Simulation summary

Task: estimate the Stillinger-Weber (force field) result for wurtzite GaN ((0001) in-plane biaxial strain of +3.6%, no out-of-plane cell relaxation) (remark: without LO-TO splitting).
Answer: highest phonon wavenumber at q = 0 (without LO–TO splitting) 813 cm⁻¹
In the lab, unstrained GaN (P63mc) shows a highest zone-centre phonon of 692 cm⁻¹ (300 K, inelastic x-ray scattering).

Task: estimate the PBE+U result for Ca1 O9 V4 (space group P4/n).
Answer: average volume per atom 13.2 Å³ per atom
Experimentally, it has a volume of 12.42 Å³/atom (diffraction).

Q: What does vdW-DF-cx give for TaWSSe3 (space group P3m1)?
A: The density of states N(E) averaged over approximately E$_F$ ± 0.2 eV is 0.437 states/eV per atom.

Task: estimate the r2SCAN meta-GGA result for a sheet of Re2 S4 Se2 V1 (remark: doubtful).
Answer: workfunction 4.13 eV

Q: What does DFT (PBE) give for C2 Ta1 V1 (space group R$\bar{3}$m) (-0.5% equibiaxial strain in (0001))?
A: The density of states N(E) averaged over approximately E$_F$ ± 0.2 eV is 0.411 states/eV per atom, the mean Fermi velocity ⟨v$_F$⟩ is 4.845 10⁵ m/s, the elastic strain energy is 1.068 meV atom⁻¹ and the average in-plane stress (tensile positive) is -3.258 GPa.

Task: estimate the r2SCAN meta-GGA result for 211 MAX phase V$_2$AlC (+2% equibiaxial strain in (0001)).
Answer: average volume per atom 12.2 Å³ per atom

Task: estimate the HSEsol result for S1 Se5 Sn3 (space group P3m1).
Answer: theoretical minimum vertical band gap 1.402 eV
In the lab, S1 Se5 Sn3 (alloy, P-3m1) shows an optical gap of 1.41 eV (300 K, piezoreflectance).

Task: estimate the DFT (PBEsol) result for Mg2 O6 Si1 Sn1 (space group Cm) (remark: doubtful).
Answer: m$_h$* (harmonic average over directions) 3.548 m₀